Calculated properties

Cu2Zn3O5 [No. 160] / r2SCAN / density of states within about 0.2 eV of the Fermi level 0.526 states/eV per atom
YSc2InN4 [I-4m2] / optB88-vdW / lowest optical phonon at the zone centre (negative if imaginary) 134.8 cm⁻¹
SiGe [Pmma] / PET-OMAD-S (machine-learned potential) (remark: without LO-TO splitting) / top optical phonon 477 cm-1; vs lab value: Si0.5Ge0.5 (diamond-type random alloy, Fd-3m): highest zone-centre phonon = 490 cm⁻¹ (film, 300 K, Raman scattering)
CsLuC2O6 [No. 15] / PBEsol / elastic Debye temperature 298.4 K